[r²SCAN] ScH2I [P21/m]: volume = 19.7 Å³/atom
[r²SCAN] Li7Nb9O18 [P-62m]: density = 5.53 g/cm³, energy above competing phases = 51 meV/atom, cohesive energy = 6.12 eV/atom, states at Fermi level = 0.12 per eV per atom
[RPBE] Ni3In2Sn [Pmma], (010) surface: adsorption energy of H by RPBE = -0.67 eV, adsorption energy of Cl by RPBE = -0.95 eV, adsorption energy of H less that of Cl by RPBE = 0.28 eV
[r²SCAN] Ti2Cu2P3 [P63/mmc], (20-21) surface: surface energy = 1.17 J/m2
[r2SCAN+U ΔSCF, scaled to measurement] K3GdBr6 [P21/c]: estimated energy of Ce³⁺'s lowest 4f-5d absorption = 3.52 eV
[r2SCAN+rVV10] Sn9O14 [P2/c]: magnetic moment = 0.00 μB/atom
[r²SCAN] Y3Ru [Pnma]: formation energy = -0.29 eV/atom
[r2SCAN+rVV10, with faces that a learned potential relaxed and DFT didn't] TlInP2 [I-42d], face: (0 0 1): formation energy of a 5 nm particle, from slabs that a learned potential relaxed and DFT didn't = 0.075 eV per atom
[r2SCAN+U+rVV10] NaNi2CoO6 [Cm], (201) surface, no spin (remark: may be polar): surface energy = 1.42 J/m2
[r2SCAN+rVV10] (COS)(CO2)7 [P21], (001) surface: surface energy = 0.08 J/m2
[r2SCAN+D4] La6(NH2)2As5 [C2/m]: density = 5.58 g/cm³, energy above competing phases = 58 meV/atom, states at Fermi level = 0.19 per eV per atom
[PBEsol] AuHf8C4SeBr7 [P3m1]: density = 8.96 g/cm³, energy above competing phases = 121 meV/atom, states at Fermi level = 0.23 per eV per atom
[r2SCAN+rVV10] NiBi4 [P4/nbm]: magnetic moment = 0.00 μB/atom
[r2SCAN+rVV10] GeSiSe4 [P-42m]: formation energy = -0.35 eV/atom
[r²SCAN] MgHfTi2 [P-3m1]: magnetic moment = 0.00 μB/atom
[r²SCAN] Li3Y7Ge2S8 [R3m], (0001) surface: surface energy = 0.44 J/m2
[r²SCAN] CsRh3O6 [C2/m], (301) surface: work function = 4.12 eV
[r²SCAN] Sc6Ta3C6S2Br [P-3m1]: elongation of the equilibrium shape = 1
[r2SCANh] ZnGa14GeN16 [Pmm2]: magnetic moment = 0.00 μB/atom
[r²SCAN] BaLa3Al4O12 [Im-3m], (211) surface: surface energy = 1.35 J/m2
[r2SCAN+rVV10] Pt3Sn4Se4 [P1], (010) surface: ionization potential = 4.79 eV
[r²SCAN] MgTaON [P63mc]: magnetic moment = 0.00 μB/atom
[r²SCAN] NiSi [Cmcm]: volume = 12.4 Å³/atom [observed: NiSi (Pnma): volume = 12.15 Å³/atom (diffraction)]
[r²SCAN] ZrCo2Si2 [I4/mmm], (001) surface (remark: on the Zr side of (001), next to Zr): barrier to splitting adsorbed H2 in r2SCAN = 0.25 eV, transition-state energy for splitting H2 in r2SCAN = -0.04 eV, energy of H2's fragments side by side in r2SCAN = -0.79 eV
[r²SCAN] layered perovskite BaLa2In2O7, (112) surface: surface energy = 1.20 J/m2
[HSE06] La2InSbN2 [R3m]: magnetic moment = 0.00 μB/atom
[r²SCAN] Mg5Zn2O7 [Cmc21], (710) surface: surface energy = 1.38 J/m2
[r²SCAN] ScHf2N3 [P63/mmc]: magnetic moment = 0.00 μB/atom
[r²SCAN] Ti13Ir8Sn3O3 [R-3m], (10-11) surface: surface energy = 1.89 J/m2
[r2SCAN+rVV10] Ba2TeSe [R-3m]: volume = 39.5 Å³/atom
[PBEsol] YTiSi [P4/nmm]: volume = 19.9 Å³/atom
[r²SCAN] Pt27Cu5 [I4/mmm], (110) surface: surface energy = 2.05 J/m2